Formula	Symmetry	System	experiment	Theory	Remark	Result
aluminum	Fm$\bar{3}$m	-	plasma energy = 15.3 eV (Drude fit to optical data), product of resistivity and mean free path = 7.6 10⁻¹⁶ Ω m² (single crystal, by Fuchs' model, residual resistivity against thickness)	BEEF-vdW	-	mean density of states in a window of roughly ±0.2 eV centred on E$_{F}$ 0.384 states/eV per atom; average Fermi velocity 14.80 10⁵ m/s; direction-averaged Drude plasma frequency 12.34 eV; directionally averaged resistivity–mean free path product 5.071 10⁻¹⁶ Ω m²
Zr$_{3}$Sn	Pm$\bar{3}$m	-	-	r2SCAN	-	mean density of states in a window of roughly ±0.2 eV centred on E$_{F}$ 1.079 states/eV per atom; average Fermi velocity 3.083 10⁵ m/s
Pt$_{2}$CdAl	P4/mmm	in the Pt$_{2}$CdZn lattice	-	PBEsol	-	mean density of states in a window of roughly ±0.2 eV centred on E$_{F}$ 0.331 states/eV per atom; average Fermi velocity 6.840 10⁵ m/s; direction-averaged Drude plasma frequency 6.629 eV; basal-plane Drude plasma energy ħω_p 6.068 eV; free-carrier plasma energy in the c direction 7.628 eV; directionally averaged resistivity–mean free path product 12.67 10⁻¹⁶ Ω m²
La$_{3}$FeSb	P4mm	-	-	r2SCAN-L	-	mean density of states in a window of roughly ±0.2 eV centred on E$_{F}$ 0.825 states/eV per atom
Nb$_{2}$Pd	I4/mcm	-	-	WC	-	mean density of states in a window of roughly ±0.2 eV centred on E$_{F}$ 1.118 states/eV per atom
Hf$_{4}$PtCu	P4/mmm	-	-	r2SCAN-L	-	mean density of states in a window of roughly ±0.2 eV centred on E$_{F}$ 0.622 states/eV per atom
Zr2MoCu	P4/mmm	on the lattice of Zr2MoAu	-	LDA	-	mean density of states in a window of roughly ±0.2 eV centred on E$_{F}$ 0.941 states/eV per atom; average Fermi velocity 3.524 10⁵ m/s
In$_{3}$AlN$_{3}$As	Cm	-	-	AM05	-	mean density of states in a window of roughly ±0.2 eV centred on E$_{F}$ 0.111 states/eV per atom
Zr$_{4}$CuGaC$_{2}$	P$\bar{6}$m2	in the Ti$_{4}$CuGaC$_{2}$ lattice	-	HSE12	-	mean density of states in a window of roughly ±0.2 eV centred on E$_{F}$ 0.284 states/eV per atom
BaZnNiGa	R3m	-	-	LDA	-	mean density of states in a window of roughly ±0.2 eV centred on E$_{F}$ 0.658 states/eV per atom; average Fermi velocity 4.191 10⁵ m/s
SrLaAu$_{2}$P$_{2}$	P$\bar{3}$m1	-1.2% uniaxial deformation along [11$\bar{2}$0]	-	LDA	-	mean density of states in a window of roughly ±0.2 eV centred on E$_{F}$ 0.367 states/eV per atom
PbSiGe$_{6}$	I$\bar{4}$	(001) plane strained biaxially by +2%	-	GFN1-xTB (tight binding)	-	mean density of states in a window of roughly ±0.2 eV centred on E$_{F}$ 0.036 states/eV per atom; strain energy E$_{s}$ 5.680 meV per atom; mean in-plane normal stress in the tension-positive convention 1.724 GPa
VCoGe	P6$_{3}$/mmc	-2.4% biaxial strain in (0001), no Poisson relaxation	-	vdW-DF3-opt1	doubtful: the average over energy may be far from the value at the Fermi level itself, and can even change the other way	mean density of states in a window of roughly ±0.2 eV centred on E$_{F}$ 0.995 states/eV per atom
MgTaPd$_{6}$	P4/mmm	-	-	PBEsol	-	mean density of states in a window of roughly ±0.2 eV centred on E$_{F}$ 0.453 states/eV per atom; G$_{VRH}$ 82.92 GPa; Hill-averaged Young's modulus 216.2 GPa; C11 259.9 GPa; C12 153.1 GPa; C13 145.7 GPa
BaRh$_{2}$GaAs	I4mm	+1% biaxial strain in (100), no Poisson relaxation	-	r2SCAN	-	mean density of states in a window of roughly ±0.2 eV centred on E$_{F}$ 0.269 states/eV per atom; strain energy E$_{s}$ 2.064 meV per atom; mean in-plane normal stress in the tension-positive convention 1.503 GPa
ordered FeSn$_{0.5}$Ge$_{0.5}$	P4/mmm	-	-	PBEsol	-	mean density of states in a window of roughly ±0.2 eV centred on E$_{F}$ 0.626 states/eV per atom; G$_{VRH}$ 54.18 GPa; Hill-averaged Young's modulus 147.9 GPa; C11 250.7 GPa; C12 171.4 GPa; C13 122.2 GPa